DFT results

At the SCAN level, PbZnS2 [P-4m2] shows a computed minimum direct band gap of 1.832 eV. According to LDA (VWN), antifluorite Li2Te (+1.2% uniaxial strain parallel to [111]) has a computed minimum direct band gap of 3.041 eV. At the mBJ level, BaS3 [P-42_1m] (-3% (110) biaxial strain) shows a computed minimum direct band gap of 2.114 eV. When BaS3 (P-421m) is measured, the optical gap is 2.6 eV (give or take 0.1, at room temperature, from a Tauc plot of transmittance, on a polycrystalline film). According to rev-vdW-DF2, cristobalite-type BAsO4 [I-4] has a computed minimum direct band gap of 4.539 eV. According to GLLB-SC, rock-salt CaS [Fm-3m] ((001) biaxial strain, ε∥ = +2.4%, ε⊥ = 0) has a computed minimum direct band gap of 5.470 eV. As measured, unstrained CaS (Fm-3m) has a smallest direct gap of 5.34 eV. At the HSE06@PBE level, wurtzite SiGe [P63mc] (-2.4% biaxial strain in the (0001) plane) shows a computed minimum direct band gap of 1.540 eV. According to DFT (PBEsol), wurtzite GaN (at p = 8 GPa) has a computed minimum direct band gap of 2.159 eV. In experiments on GaN (hexagonal, P63mc) at ambient pressure, the band gap is 3.44 eV (298 K). At the DFT (PBEsol) level, GeSi3 [P3m1] (-1.6% (0001) biaxial strain) shows a computed minimum direct band gap of 0.846 eV. According to GW (G₀W₀@PBE), CsCl-type RbCl has a computed minimum direct band gap of 7.920 eV. As measured, RbCl (Fm-3m) has a band gap of 8.3 eV. At the GW (G₀W₀@PBE) level, rock-salt SrS [Fm-3m] (-0.75% (001) biaxial strain) shows a computed minimum direct band gap of 4.353 eV. As measured, unstrained SrS (NaCl type, Fm-3m) has a smallest direct gap of 4.83 eV (single crystal, 2 K, direct gap at X point). According to DFT (PBEsol), Ga3AlP4 [P-4m2] (on the lattice of Ga3AlAs4) has a computed minimum direct band gap of 1.117 eV. According to hybrid DFT (HSE06), InGa3P4 [P-4m2] has a computed minimum direct band gap of 2.232 eV. According to WC, rock-salt BaS (at p = 6 GPa) has a computed minimum direct band gap of 1.959 eV. When BaS (NaCl structure, Fm-3m) at ambient pressure is measured, the smallest direct gap is 3.94 eV (2 K, at X). According to GW (G₀W₀@LDA), rock-salt NaBr (+2% strain along the [001] axis, no transverse cell relaxation) has a computed minimum direct band gap of 6.478 eV. Experimentally, unstrained NaBr (Fm-3m) has a band gap of 7.4 eV. According to GW (G₀W₀@PBE), YScAlN3 [P3m1] (-3% (0001) biaxial strain) has a computed minimum direct band gap of 2.104 eV. At the HSE06@PBE level, wurtzite CdTe [P6_3mc] (at p = 6 GPa) shows a computed minimum direct band gap of 1.773 eV. In experiments on CdTe (P63mc), the band gap is 1.47 eV (film, UV-Vis absorption).